TaSi₃C₄ [P3m1]
functional: PET-OMat-S (machine-learned potential)
cell volume per atom: 11.4 Å^3/atom

Sr₂AlBiO₆ [Fm3̄m]
functional: r²SCAN
cell parameter a: 7.954 Å
crystallographic density Dx: 6.695 g/cm^3
average nearest-neighbor distance ⟨dNN⟩: 2.104 Å

zinc telluride [P6₃mc]
functional: GGA-PBEsol
average electron effective mass: 0.09 mₑ
experiment: ZnTe (F-43m): electron mass = 0.13 m_e

ordered AlTe₀.₅S₀.₅ [Fmmm]
functional: GGA-PBEsol
cell volume per atom: 23.6 Å^3/atom

ordered Sn₁.₅Ge₀.₅C [P3m1]
functional: PBE+D3(BJ)
calculated E_gap: 0.00 eV

ordered Cs₀.₅Li₁.₅O [P3̄m1]
functional: HSE06
calculated minimum direct band gap: 3.379 eV

AsSbSTe₂, two-dimensional crystal
functional: GGA-PBEsol
remark: doubtful
E_vac − E_CBM: 4.91 eV

YAuCu₄ [F4̄3m], ε_biax = +3% in the (001) plane
functional: GGA-PBE
N(E) within ~0.2 eV of EF: 0.531 states/eV per atom
energy difference ΔE with respect to the unstrained lattice: 10.65 meV per atom
⟨σ∥⟩ (tension positive): 3.987 GPa